GGA-PBEsol gives AgCuAl [P3m1] a bulk modulus of 120 GPa.

PET-OMAD-S (machine-learned potential) predicts that Al2SbP [P-4m2] has a bulk modulus of 65 GPa.

GGA-PBEsol predicts that Ca₃CdO₄ [Pm3̄m] has a bulk modulus of 121 GPa.

PET-OMAD-S (machine-learned potential) gives sulvanite Cu3NbSe4 [P-43m] a bulk modulus of 37 GPa.

PET-OMat-S (machine-learned potential) gives Ag₂CuAl [P3m1] a bulk modulus of 99 GPa.

GGA-PBEsol predicts that rock-salt CaSe [Fm-3m] has a bulk modulus of 52 GPa. Measurements on CaSe (Fm-3m) find a bulk modulus of 51 GPa (equation of state).

r²SCAN predicts that TiMoC [I4₁md] has a bulk modulus of 203 GPa.

PET-OMAD-S (machine-learned potential) gives KCdBi [P4/nmm] a bulk modulus of 20 GPa.

GGA-PBEsol gives Y₃Cu₂Au [P3̄m1] a bulk modulus of 84 GPa.

GGA-PBEsol predicts that B4As3N [P-43m] has a bulk modulus of 169 GPa.

GGA-PBEsol gives GaAlPSb [P3m1] a bulk modulus of 66 GPa.

GGA-PBEsol predicts that CsCl-type PdCa [Pm-3m] has a bulk modulus of 63 GPa.

PET-OMAD-S (machine-learned potential) predicts that CsCaH₃ (caesium calcium hydride) [Pm3̄m] has a bulk modulus of 24 GPa.

PET-OMAD-S (machine-learned potential) predicts that wurtzite gallium mononitride has a bulk modulus of 182 GPa. Experimentally, GaN (P63mc) has a bulk modulus of 210 GPa (wurtzite, 300 K, adiabatic, from the measured elastic constants).

GGA-PBEsol predicts that NaCl-type scandium monosulphide has a bulk modulus of 111 GPa.

GGA-PBEsol predicts that Ge3Sn [P-4m2] has a bulk modulus of 59 GPa.

DFT-LDA gives L21 ZrNi₂Ga a bulk modulus of 186 GPa.

PET-OMAD-S (machine-learned potential) gives CsCl-type TaMo a bulk modulus of 215 GPa.

GGA-PBEsol predicts that B₂NP [P3m1] (applied [112̄0]–[11̄00] shear of +1.8%) has a bulk modulus of 221 GPa.

GGA-PBEsol gives SrPd₂Si₂ [I4/mmm] a bulk modulus of 103 GPa.

DFT-LDA predicts that L21 MgNi₂Sb has a bulk modulus of 141 GPa.

GGA-PBEsol gives zinc-blende BP [F-43m] (at 10 GPa) a bulk modulus of 206 GPa. As measured, BP (diamond-like, F-43m) at ambient pressure has a bulk modulus of 174 GPa.

GGA-PBEsol predicts that rock salt strontium monosulfide (at 4 GPa) has a bulk modulus of 70 GPa. When SrS (Fm-3m) at ambient pressure is measured, the bulk modulus is 58 GPa.

BLYP predicts that CuScO₂ (copper scandium oxide) [R3̄m] (at the lattice parameters of CuGaO₂) has a bulk modulus of 191 GPa.

PET-OMAD-S (machine-learned potential) gives D022 titanium trialuminide [I4/mmm] a bulk modulus of 100 GPa. In experiments on it, the bulk modulus is 97 GPa (ultrasonic pulse echo).

GGA-PBEsol predicts that zinc blende carborundum (under biaxial strain of -2.4% in the (001) plane) has a bulk modulus of 251 GPa. When unstrained SiC (β (cubic), F-43m) is measured, the bulk modulus is 224 GPa.

GGA-PBEsol predicts that RuIr [P6̄m2] has a bulk modulus of 372 GPa.

GGA-PBEsol gives Ba2SeS [P4/mmm] a bulk modulus of 43 GPa.

GGA-PBEsol gives BaSr3 [Fm-3m] a bulk modulus of 12 GPa.

MACE-MPA-0 (machine-learned potential) predicts that HfTaNbN3 [I4mm] has a bulk modulus of 332 GPa.

GGA-PBEsol predicts that hexagonal close-packed technetium has a bulk modulus of 330 GPa. In experiments on it, the bulk modulus is 288 GPa (X-ray diffraction in a diamond anvil cell to 67 GPa).

GGA-PBEsol gives diamond-cubic germanium a bulk modulus of 68 GPa. Measurements on it find a bulk modulus of 77 GPa (diamond structure, single crystal).